Computed values

Formula; Space group; System; Functional; Remark; Result; experiment
hexagonal Hf3AsPS3; P-6; -; revPBE; doubtful: the cell and its end members may not have kept one structure; energy of mixing ΔE_mix (reference states: Hf3As2S3 and Hf3P2S3, both in space group P-62m) -1.504 meV per atom; -
orthorhombic ZnGeN2; Pna21; -; r2SCAN meta-GGA; -; computed bandgap energy 2.1 eV; band gap 3.2 eV (powder, diffuse reflectance at room temperature)
YGaAl2N4; P3m1; neutral O interstitial, 32-atom cell; DFT (PBE); -; largest displacement magnitude among host-lattice atoms 0.465 Å; -
rutile TiO2; P42/mnm; (110) surface, 9.7 Å film; PET-MAD-S 1.6 (machine-learned potential); -; surface formation energy 1.0 J m-2; TiO2 (rutile, P42/mnm): mean surface energy 2.2 J/m² (calorimetry)
rhombohedral IrCuAl4; R-3m; (11-20) facet, 4.1 Å thick film; DFT (PBE); -; surface formation energy 1.4 J m-2; -
WMoSe2Te2; P3m1; -; PBE+D3(BJ); -; "cell parameter a 3.382 Å; lattice parameter c 13.23 Å"; -
monoclinic LaY5Nb2O14; C2/m; -; MACE-MPA-0 (machine-learned potential); -; θ_D^el 494.7 K; -
trigonal MgCdZn2O4; P3m1; neutral O vacancy (VO) (next to 4 Zn), vs. pure elements, 32 atoms/cell; PBE+D3; doubtful: it includes the strain energy of another functional's geometry; defect formation energy 3.8 eV; -
Janus PtSSe; P3m1; sheet, 1 layer; rev-vdW-DF2; doubtful; electron affinity 4.7 eV; -
tetragonal MgC2; I4/mmm; (001) facet, 11.2 Å thick film; DFT-LDA; -; E_vac − E_VBM 7.0 eV; -
orthorhombic IrNiSi2; Pmm2; -; RPBE; -; "N(E) within ~0.2 eV of E_F 0.285 states/eV per atom; mean magnitude of the group velocity on the Fermi surface 5.404 10⁵ m/s"; -
Cu2Sb; P4/nmm; -; PET-MAD-S 1.6 (machine-learned potential); -; volume 16 Å^3/atom; volume 16.28 Å³/atom (diffraction)
rhombohedral KYF4; R-3m; (11-20) facet, 8.1 Å thick film; DFT-LDA; -; surface formation energy 0.6 J m-2; -
In3As2Sb; P1; Ga substituting for In (site 4 of 6), 1 in 12; HSE06 hybrid DFT; doubtful: the step to a band edge, which was taken from another method's bands, may not hold here; computed HOMO-LUMO energy gap ΔE_HL 0.117 eV; -
orthorhombic NaAgSc2TeSe3; Pmmm; -; r2SCAN meta-GGA; -; volume 23 Å^3/atom; -
In2AlGaAs3Sb; Pmm2; -; DFT (PBEsol); -; "maximum phonon frequency at Γ (simulation cell) 330.8 cm⁻¹; energy of mixing ΔE_mix (reference states: In2Ga2As3Sb and In2Al2As3Sb, both in space group Pmm2) -7.653 meV per atom"; -
marcasite FeTe2; -; Co replacing Fe (CoFe), 25% Co doping; MS2; doubtful; N(E) within ~0.4 eV of E_F 0.400 states/eV per atom; -
rhombohedral TiTaCN; R3m; -; DFT (PBEsol); -; enthalpy of formation -1.2 eV atom⁻¹; -
tetragonal SrAl4; I4/mmm; (100) facet, 11.0 Å thick film; DFT-LDA; -; work function φ 3.8 eV; SrAl4 (body-centred tetragonal, I4/mmm): work function 3.05 eV (film, (001) face, UPS secondary electron cutoff)
ZnAl2O4; I41/amd; Sn substituting for Al, 1 in 8; MACE-MPA-0+D3(BJ) (machine-learned potential); -; substitution energy E_sub 4.8 eV; -
orthorhombic GeSi5; Imm2; (100) facet, d_slab = 5.8 Å, hydrogen termination; DFT (PBE); doubtful: it includes the strain energy of another functional's geometry; E_surf with the bulk solid and H2 molecules as reference states 0.170 J m-2; -
rhombohedral Li2MgMn3O8; R-3m; neutral H in an interstitial position (H_i), supercell size: 28 atoms; vdW-DF; -; "total spin magnetic moment of the cell 17 Bohr magnetons; maximum local spin moment 2.697 Bohr magnetons"; -
InAlAsBi; R3m; -; DFT (PBEsol); -; "cell parameter a 4.397 Å; lattice parameter c 21.41 Å"; -
monoclinic Y3ScSi6N8O6; Cm; -; DFT-LDA; -; direction-averaged hole mass m_h (harmonic mean) 1.455 m0; -